Simulation summary

PBEsol predicts that orthorhombic ordered Ta1.5Nb0.5S5 (space group #25) has an E_form of -0.66 eV/atom.
PBE gives Si3C2 (space group Cm) (+1.6% uniaxial strain along [010]) an a-axis lattice constant of 18.11 angstrom, a b-axis lattice constant of 2.966 angstrom, a c-axis length of 4.678 angstrom, a crystal density of 2.959 g/cm^3, an average nearest-neighbor distance of 1.863 angstrom and a shortest Si–neighbor distance in the first coordination shell of 1.856 angstrom.
PBEsol predicts that orthorhombic MgCuO2 (space group #26) has a volume of 11.6 Å^3/atom.
PBEsol gives L10 FeNi (space group #123) (remark: without LO-TO splitting) a highest-frequency Γ mode without LO–TO splitting of 301 cm^-1.
rev-vdW-DF2 predicts that tetragonal BiOBr (space group P4/nmm) (+1.5% uniaxial strain along [100]) has an E_strained − E_unstrained of 1.201 meV per atom and a uniaxial stress (+ tensile, − compressive) of 1.215 GPa.
PBEsol predicts that tetragonal Ti2WAl9 (space group #123) (ε_[001] = -1.6%, uniaxial) has an electronic density of states near the Fermi level (within about 0.4 eV) of 0.603 states/eV per atom.
PBE predicts that monoclinic SiZrO4 (space group #4) has a calculated smallest valence-to-conduction band gap at the same k-point of 2.383 eV.
PBEsol predicts that KMgSb (space group P4/nmm) (-1.5% biaxial strain in the (110) plane) has an electron effective mass m* of 0.28 m_0.
LDA predicts that hexagonal YPt5 (space group #191) (remark: doubtful: it includes the strain energy of another functional's geometry) has an E_form of -0.66 eV/atom.
LDA predicts that tetragonal CuGaSe2 (space group #123) (ε_[001] = +1.5%, uniaxial) has an electronic density of states near the Fermi level (within about 0.2 eV) of 0.402 states/eV per atom and a mean Fermi velocity ⟨vF⟩ of 7.542 10⁵ m/s.
PBEsol predicts that tetragonal W3Nb2 (space group #139) (keeping the W3Mo2 lattice) has an electronic density of states near the Fermi level (within about 0.2 eV) of 0.501 states/eV per atom, a ħω_p (directional average) of 7.745 eV, an ab-plane unscreened plasma frequency of 7.941 eV, an ωp ∥ c of 7.338 eV, a direction-averaged ρλ of 7.443 10⁻¹⁶ Ω m² and a product of resistivity and electron mean free path in the ab plane of 7.021 10⁻¹⁶ Ω m².
PET-MAD-S 1.6 (machine-learned potential) predicts that hexagonal Na2NBr (space group #187) has a second-order elastic constant C11 of 16.41 GPa, a second-order elastic constant C12 of 30.02 GPa, a second-order elastic constant C13 of 4.75 GPa, a second-order elastic constant C33 of 47.17 GPa and a second-order elastic constant C44 of 8.74 GPa.
MACE-MPA-0 (machine-learned potential) gives cubic ScGaO3 (space group #221) an E_form of -1.70 eV/atom.
PET-MAD-S 1.6 (machine-learned potential) predicts that Y2Sc5N7 (space group R-3m) has an E_form of -2.11 eV/atom.
MACE-MPA-0 (machine-learned potential) gives epsilon-TaN (space group #189) (ε_[0001] = +0.8%, uniaxial) an E_strained − E_unstrained of 0.801 meV per atom and a uniaxial stress (+ tensile, − compressive) of 2.860 GPa.
PBEsol predicts that Zr2CuAuIn (space group Cmmm) has a calculated band-gap energy of 0.00 eV.
MS2 predicts that monoclinic Al4PAs2Sb (space group #6) has a direction-averaged hole mass mh (harmonic mean) of 0.319 m_0.
PET-OMat-S (machine-learned potential) gives V3S2 (space group R32) (remark: without LO-TO splitting) a highest-frequency Γ mode without LO–TO splitting of 412 cm^-1.
PBE+U gives monoclinic Li3Co3OF7 (space group #8) an E_form of -2.53 eV/atom.
revPBE+SOC predicts that simple cubic Bi (space group #221) has an electronic density of states near the Fermi level (within about 0.2 eV) of 0.581 states/eV per atom and a mean Fermi velocity ⟨vF⟩ of 12.71 10⁵ m/s.
PBE gives a sheet of HfVSe2Te2 an a-axis lattice constant of 3.702 angstrom, a b-axis lattice constant of 6.390 angstrom, an average nearest-neighbor distance of 2.639 angstrom and a distance between the outermost atomic planes of 3.413 angstrom.
LAK predicts that hexagonal CuIn (space group #187) has an electronic density of states near the Fermi level (within about 0.2 eV) of 0.288 states/eV per atom.
PBE predicts that monoclinic Pb2MoO5 (space group #12) (remark: doubtful) has an electron effective mass m* of 1.14 m_0.
rev-vdW-DF2 gives moschelite (HgI) a calculated smallest valence-to-conduction band gap at the same k-point of 1.582 eV.
r2SCAN+D3(BJ) predicts that a nanosheet of Bi2S3 (keeping the Bi2Se3 lattice) has an electron affinity (EA) of 5.59 eV.
revPBE+D3(BJ) gives wurtzite InSb (+1% (11-20) biaxial strain, out-of-plane dimension fixed) (remark: without LO-TO splitting) a highest-frequency Γ mode without LO–TO splitting of 178 cm^-1. When unstrained InSb (zincblende, F-43m) is measured, the highest zone-centre phonon is 179.6 cm⁻¹ (300 K, polarized micro-Raman).
WC predicts that RbLaS2 (space group R-3m) (+1% biaxial strain in the (0001) plane) has a lowest zone-centre optic mode frequency (negative when imaginary) of 73.32 cm^-1.
r2SCAN+D3(BJ) gives monoclinic ordered Sb2S1.5Te1.5 (space group #12) (biaxially strained by -1% in the (001) plane) an a-axis lattice constant of 20.46 angstrom, a b-axis lattice constant of 4.043 angstrom, a c-axis length of 6.981 angstrom, a crystal density of 5.569 g/cm^3, an average nearest-neighbor distance of 2.753 angstrom and a shortest Te–neighbor distance in the first coordination shell of 2.946 angstrom.
HSE06 predicts that InN (space group F-43m) has a calculated band-gap energy of 0.51 eV. Experimentally, it has a band gap of 0.61 eV (zincblende, direct).
PBEsol gives cubic ZnO (space group #216) (ε_[111] = +1.5%, uniaxial) an E_strained − E_unstrained of 1.319 meV per atom and a uniaxial stress (+ tensile, − compressive) of 2.541 GPa.
PBEsol gives 4H-Ag (ε_[1-100] = +0.75%, uniaxial) (remark: without LO-TO splitting) a highest-frequency Γ mode without LO–TO splitting of 180 cm^-1.
r2SCAN predicts that a nanosheet of In2GaSb3S9 (remark: doubtful) has an electron affinity (EA) of 4.56 eV.